First-principles data

Crystal  Space group  System  Theory  Remark  Result  observed
Ni3V2O8  Cmce  -  PBEsol  -  computed minimum direct band gap 0.84 eV  band gap = 2.35 eV (Kagome staircase, commensurate antiferromagnetic state, single crystal, 1.6 K, optical absorption)
MnNi  P4/mmm  -  BEEF-vdW  -  formation energy from the elements -0.22 eV atom⁻¹  -
antifluorite Li2S  Fm-3m  -  HSEsol  -  volume per atom 15.0 Å3/atom  volume = 15.62 Å³/atom (diffraction)
zinc-blende AlP  -  on the r2SCAN structure  r²SCAN0  -  computed VBM–CBM gap 3.15 eV  band gap = 2.4 eV (cubic, 298 K)
LiZnPO4  Cc  -  B3LYP  -  formation energy from the elements -2.36 eV atom⁻¹  -
francisite (BiCu3O2(SeO3)2Cl)  -  -  r²SCAN0  -  formation energy from the elements -1.02 eV atom⁻¹  -
brown phase BaNd2CuO5  -  -  RPBE  -  lattice parameter along the a axis 6.831 Å; unit-cell edge length c 5.937 Å  a = 6.703, c = 5.819 Å (diffraction)
monoclinic TlGaSe2  C2/c  -  HSE06  it relaxed far from the starting structure  volume per atom 29.3 Å3/atom  volume = 28.00 Å³/atom (diffraction)
Na2SiO3  Cmc21  -  HSE06  -  computed VBM–CBM gap 5.67 eV  -
2D layered perovskite Cs3Sb2I9  -  -  HSE06  -  computed minimum direct band gap 2.00 eV  -
ZrSe3  P21/m  -  vdW-DF2  -  lattice parameter along the a axis 5.681 Å; unit cell dimension b 3.886 Å; unit-cell edge length c 9.892 Å; β 96.97 degrees  a = 5.415, b = 3.753 Å (monoclinic quasi-1D ZrSe3, 300 K, powder XRD, on the paper's own axes)
tetragonal FeTe  -  -  revPBE+D3  -  spin moment per Fe atom 2.06 Bohr magnetons  ordered moment = 2.3 μB (for Fe, approximate)
AlV4S8  F-43m  -  r²SCAN+D3  -  volume per atom 17.2 Å3/atom  -
Mn4Nb2O9  P-3c1  -  r²SCAN+U, with HSE06's ε∞  -  low-frequency dielectric constant 17.9  static permittivity = 16 (ordered corundum-type, ceramic, at microwave frequencies)
Hf3Si2  P4/mbm  -  HSE06  -  volume per atom 18.1 Å3/atom  -
Cs2Ag2TiS4  P42/mcm  -  r²SCAN+D4  -  formation energy from the elements -1.18 eV atom⁻¹  -